Compound, Symmetry, System, Theory, Remark, Result, experiment
rhombohedral C8 Pb1 Si7, "R3m, rhombohedral", "+1% biaxial strain in the (0001) plane, other dimensions held", LDA, doubtful: the gap is so narrow that the bands may be crossed or inverted, calculated band gap Eg 0.05 eV, -
Zn4TeSeS2, Cm, -, PW91, -, hole conductivity effective mass (directional harmonic mean) 0.309 m0, -
Ti, P6/mmm, +1% uniaxial strain along [11-20], GFN1-xTB (tight binding), -, volume per atom 18.3 Å³/atom, unstrained Ti (P63/mmc): volume = 17.66 Å³/atom (diffraction)
monoclinic Al1 In1 N1 Sb1, "Pm, monoclinic", -0.8% biaxial strain in the (001) plane, PBE+D3(BJ), -, volume per atom 20.0 Å³/atom, -